Calculated properties

In₃GaPSb₃(112̄0) (R3m, No. 160) (4.4 Å thick layer) was studied in HSE06 (remark: doubtful: it includes the strain energy of another functional's geometry), where its E_surf equals 0.4 J/m2.
Within r2SCAN, a silicon dopant on a nitrogen site (SiN) in cubic antiperovskite Sr₃NBi (1 of 7 replaced) is found to have an a of 5.314 Å, a mean dopant-site bond length (CN = 6) of 2.890 Å and a lattice volume change on a per-atom basis of 5.328 %.
Within PBEsol, Co₃Ag(112̄0) (P6̄m2, No. 187) (7.7 Å thick layer) is found to have an E_surf of 1.9 J/m2.
Within LDA, a (10-10) film of CaSn2 (about 12 Å thick, with Pb for the outermost Sn) is found to have an electronic DOS in a window of about ±0.2 eV centered on the Fermi energy of 0.398 states/eV per atom.
CuAgIn₂Sb₂S₈ (Imm2, No. 44) was studied in HSE06, where its calculated band gap equals 0.0 eV.
Within HSE06, CsTl₂NbTe₄(0 0 1) (I4̄2m, No. 121) (4.5 Å thick layer) is found to have a conduction band minimum below the vacuum level of 3.2 eV.
The (010) surface of Al2Te3 (Cc) (19.0 Å film) was studied in LAK (remark: doubtful: it includes the strain energy of another functional's geometry), where its E_surf equals 0.4 J/m2.
Hf₂NiC(1 1 0) (Cmcm, No. 63) (9.8 Å thick layer) was studied in r2SCAN, where its electronic DOS in a window of about ±0.2 eV centered on the Fermi energy equals 0.594 states/eV per atom.
Be₄CdTe₅(1 0 0) (I4̄m2, No. 119) (8.1 Å thick layer) was studied in r2SCAN, where its E_surf equals 0.4 J/m2.
Within PBEsol, a neutral Au-on-Sb antisite in Pd2AuSnSb (P3m1) (30-atom cell, from the pure elements) is found to have a formation energy of 0.4 eV.
Within BEEF-vdW, Cu₂CdGeSe₄ (Fmm2, No. 42) is found to have a cell volume per atom of 25 A^3/atom.
Within r2SCAN+rVV10, Cu₂Ru₃O₈(1 0 0) (C2/m, No. 12) (4.7 Å thick layer) (remark: doubtful) is found to have an E_surf of 0.6 J/m2.
Within r2SCAN, AlSiO3 (P-31m) is found to have a formation enthalpy of -3.0 eV per atom.
Within PBEsol, UBi₂ (P4/nmm, No. 129) (remark: not the ground state) is found to have a calculated band gap of 0.0 eV. As measured, it has a band gap of 0 eV (a metal, no gap).
Within PBEsol, D03 Mg₃Pr(1 1 0) (5.2 Å thick layer) (remark: doubtful: the run may have ended in a false, metastable or unconverged electronic or spin state) is found to have an electronic DOS in a window of about ±0.2 eV centered on the Fermi energy of 3.877 states/eV per atom, a spin polarization P close to the Fermi level of 79.56 % and a largest single-site spin moment (m_max) of 2.175 Bohr magnetons.
A neutral In vacancy (site 5 of 8) in In8PAs3Sb4 (Pm) (32-atom cell) was studied in r2SCAN, where its avg. 1NN radial relaxation around the defect (+ outward, − inward) equals -0.654 Å and its largest host-atom relaxation distance equals 2.394 Å.